Computed values

Formula & Symmetry & Case & Method & Remark & Result & lab value \\
\hline
RbSbSe2 & C2/c & - & r2SCANh & - & computed least direct gap 2.27 eV; computed band gap with spin-orbit coupling 2.14 eV; density 4.11 g/cm³; energy above competing phases -14 meV/atom & - \\
Na$_3$SiTe$_3$ & P2$_1$/c & - & r2SCAN+rVV10 & - & volume 30.4 Å³/atom & volume 30.87 Å³/atom (diffraction) \\
AgMg$_2$InS$_4$ & Pmn2$_1$ & (110)-oriented surface, slab: large & the study of adsorption in HSE06+D4 (starting from r2SCAN's structures) & - & adsorption energy of CO by HSE06+D4 -0.58 eV & - \\
CrO2 & Pnma & (001) surface & r2SCAN+U+rVV10 & - & work function 6.54 eV & - \\
CsSnTeSe$_2$ & P$\bar{1}$ & (001)-oriented surface & r2SCAN+rVV10 & - & ionization energy 4.43 eV & - \\
MnSi$_{15}$N$_{32}$ & R$\bar{3}$ & (0001)-oriented surface & r2SCAN meta-GGA & - & surface energy 3.95 J/m2 & - \\
MgGa$_2$GeN$_4$ & Pmn2$_1$ & (010)-oriented surface & G0W0 from r2SCAN, with the vacuum from r2SCAN & - & ionisation energy by G0W0 7.25 eV; electron affinity by G0W0 3.26 eV & - \\
Ti$_5$CuSn$_3$ & P6$_3$/mcm & (0001)-oriented surface, slab: large & learned potential, on a structure that it relaxed and DFT didn't & - & adsorption energy of H by a learned potential, on a structure that it relaxed and DFT didn't -0.785 eV & - \\
PbPo & Fm-3m & - & G0W0 from r2SCAN & - & computed band gap by G0W0 0.73 eV & - \\
HfWO4 & P-1 & - & DD-RSH-CAM with spin-orbit coupling & - & computed band gap 1.84 eV & - \\
Ca$_4$Ti$_4$O$_{11}$ & P1 & (11$\bar{2}$)-oriented surface & r2SCAN+rVV10 & - & surface energy 1.37 J/m2 & - \\
LiAlO$_2$ & I$\bar{4}$2d & (110)-oriented surface & r2SCAN meta-GGA & - & surface energy 1.82 J/m2 & - \\
Ba$_3$RuO$_6$ & P2$_1$/c & - & r2SCAN meta-GGA & - & largest atomic moment 1.05 μB; magnetisation 0.00 T; lead of parallel spins over the best other order -1 meV per magnetic atom & - \\
NdZrSb & I4/mmm & - & DFT (PBEsol) & - & bulk modulus 85 GPa & - \\
La$_{27}$MnIr$_{17}$ & P1 & ($\bar{1}$11)-oriented surface & r2SCAN meta-GGA & - & surface energy 0.77 J/m2 & - \\
wurtzite CdTe & - & germanium at the tellurium position & the study of a defect (r2SCAN+rVV10, against HSE06's band edges) & - & defect's formation energy in mid-gap, under the growth that favours it 2.08 eV & - \\
La3Pd4Si4 & Immm & neutral La vacancy, La-rich & r2SCAN meta-GGA & - & formation energy 4.26 eV & - \\
Cu$_3$Ru$_4$O$_{12}$ & Im$\bar{3}$ & - & r2SCAN meta-GGA & - & largest atomic moment 1.13 μB; magnetisation 0.41 T; size of the spin polarisation at Fermi level 97 %; lead of parallel spins over the best other order 28 meV per magnetic atom & - \\
Cd5TeSe4 & P3m1 & interstitial Si & the study of a defect (r2SCAN+rVV10, against HSE06's band edges) & - & defect's formation energy in mid-gap, under the growth that favours it 2.79 eV; interstitial's formation energy in mid-gap, from its element 2.79 eV & - \\
Ag$_2$O$_3$ & Fdd2 & (010)-oriented surface & r2SCAN meta-GGA & may be polar & surface energy 0.91 J/m2 & - \\
Ca2CoSi2O7 & P-421m & - & HSE06 (on a learned potential's structures, which DFT didn't relax again where its forces were small, with any size correction from that potential's own relaxations, and in HSE06's lattice) & - & migration barrier for interstitial Cu along the easiest path, by HSE06 1.078 eV & - \\
Hf7ZrO16 & P1 & (100) surface & r2SCAN meta-GGA & - & surface energy 1.45 J/m2 & - \\
TiCrC$_2$ & R$\bar{3}$m & (11$\bar{2}$0)-oriented surface & r2SCAN meta-GGA & on (11−20), next to C, Cr and Ti & energy of H2's fragments side by side in r2SCAN -1.50 eV & - \\
chalcopyrite AgAlTe$_2$ & - & (110)-oriented surface & r2SCAN meta-GGA & on (110), C next to Al, H to Al and Te & barrier to splitting adsorbed CH4 in r2SCAN 1.54 eV; barrier to splitting gaseous CH4 in r2SCAN 1.459 eV; transition-state energy for splitting CH4 in r2SCAN 1.46 eV & - \\
MgZnNiTi$_3$O$_9$ & P3 & - & r2SCAN+U & - & density 4.71 g/cm³; energy above competing phases 12 meV/atom & - \\
Lu$_2$Ni$_3$Si & P6$_3$/mmc & (10$\bar{1}$1)-oriented surface, non-spin-polarized & r2SCAN meta-GGA & - & surface energy 1.82 J/m2 & - \\
BaMg$_8$Zn$_4$ & I4/mmm & (101)-oriented surface & r2SCAN meta-GGA & on the first side of (101), C next to Ba and Mg, H to Ba, Mg and Zn & barrier to splitting gaseous CH4 in r2SCAN 1.38 eV; barrier to splitting adsorbed CH4 in r2SCAN 1.54 eV; transition-state energy for splitting CH4 in r2SCAN 1.38 eV; energy of CH4's fragments side by side in r2SCAN 0.08 eV & - \\
LaSiTe3 & R-3 & - & r2SCAN+rVV10, harmonic & - & lowest optical phonon at Γ (negative if imaginary) by r2SCAN 18 cm⁻¹; highest phonon at Γ without the LO shift by r2SCAN 499 cm⁻¹; lowest phonon among the waves that double the cell (negative if imaginary) by r2SCAN 11 cm⁻¹; most imaginary phonon (negative, or 0 if there is none) by r2SCAN 0 cm⁻¹; top of the phonon spectrum by r2SCAN 500 cm⁻¹; mean phonon frequency by r2SCAN 140 cm⁻¹ & - \\
KNaBi$_2$Ti$_4$O$_{12}$ & Amm2 & (010)-oriented surface & r2SCAN meta-GGA & - & surface energy 1.06 J/m2 & - \\
Zr$_3$Mn$_2$Ni$_4$ & P$\bar{1}$ & - & r2SCAN meta-GGA & - & bulk modulus 143 GPa & - \\
CuGa$_3$As$_2$Te$_2$ & P$\bar{4}$m2 & fluorine interstitial & a hydrogen-like model (on r2SCAN+rVV10's band mass) & a hydrogen-like estimate & defect's acceptor level, above the valence-band top 0.04 eV; defect's deepest level, from the nearer band edge 0.04 eV & - \\
stannite CuZn$_2$InSe$_4$ & - & - & HSE06 hybrid DFT & - & volume 24.0 Å³/atom & - \\